First-principles data

Formula; Space group; measured; Method; Remark; Formation enthalpy [eV atom⁻¹]
trigonal ScAuCs2Cl6; P-3m1, #164; -; GGA-PBEsol; -; -1.73
hexagonal AlYN2; P-6m2, #187; -; MACE-MPA-0 (machine-learned potential); -; -1.12
hexagonal NiZrCo6Ge5; P-6m2, #187; -; rev-vdW-DF2; doubtful: it includes the strain energy of another functional's geometry; -0.24
orthorhombic MoW2O9; Cmmm, #65; -; LDA; doubtful: it includes the strain energy of another functional's geometry; -2.36
Sn4SeTe7; P3m1; -; PET-OMat-S (machine-learned potential); doubtful: it includes the strain energy of another functional's geometry; -0.05
ScAlN2; Pna21; -; optB86b-vdW; doubtful: it includes the strain energy of another functional's geometry; -1.69
sperrylite (PtAs2); -; formation enthalpy -175.7 kJ/mol (powder, 298 K, torsion effusion decomposition pressures); PBE+D3(BJ); -; -0.53
monoclinic ordered Ge0.5Si2.5N4; Pm, #6; -; optB88-vdW; -; -1.05
MnSn2; I4/mcm; formation enthalpy -27.4 kJ/mol, or -0.0947 eV/atom (tetragonal, 298 K); r²SCAN; doubtful; 0.02
monoclinic HgCd5Te6; C2/m, #12; -; GGA-PBE; -; -0.25
tetragonal ScLa3O4Cl4; I4mm, #107; -; MACE-MPA-0 (machine-learned potential); -; -3.23
tetragonal NbAs; I4_1md, #109; -; MACE-MPA-0 (machine-learned potential); -; -0.65